DFT results

* BaFe₁₂O₁₉ (P6₃/mmc): r2SCAN+D3 (remark: D3 may have made this false) lattice parameter a 5.860 Å, c 23.050 Å [lab value: a = 5.889, c = 23.182 Å]
* NaBrO3 (P213): PBE+D3 elastic tensor component C33 58.7 GPa, elastic tensor component C44 16.2 GPa, elastic tensor component C66 16.2 GPa [lab value: C44 = 15.05 GPa (single crystal)]
* LaCuOS (P4/nmm), on the r2SCAN structure: LAK calculated E_gap 2.11 eV [lab value: band gap = 3.1 eV (ZrCuSiAs type, direct)]
* iridarsenite (IrAs2) (P21/c): HSE06+D3 calculated E_gap 1.47 eV [lab value: optical gap = 1.0 eV (arsenopyrite type, powder, 298 K, approximate value, diffuse reflectance)]
* K₂CuNbS₄ (Fddd): DFT (LDA) calculated direct gap E_g^dir 2.19 eV
* HfAu (P4/nmm): DFT-PBE average volume per atom 19.6 A^3/atom
* Heusler Rh2MnSn (Fm-3m): r2SCAN0 E_form -0.90 eV/atom
* Dy-211 (BaDy₂CuO₅), on the r2SCAN+D3 structure: PBEsol+U (remark: on the structure from r²SCAN+D3, of the electrons alone, at long wavelengths) index of refraction (n) 2.29, birefringence 0.168
* rock-salt EuO: BEEF-vdW E_form -2.81 eV/atom [lab value: formation enthalpy = -590 kJ/mol]
* L12 FeNi₃ (Pm3̄m): AM05 average volume per atom 10.6 A^3/atom [lab value: volume = 11.14 Å³/atom (diffraction)]
* spinel CdCr₂O₄: revPBE+D3 μ_spin(Cr) 2.38 μB
* orthorhombic HoFeO₃: PBEsol+U (remark: on the crystal relaxed again in that, with a U of 3.5 eV on Fe) static dielectric constant 26.7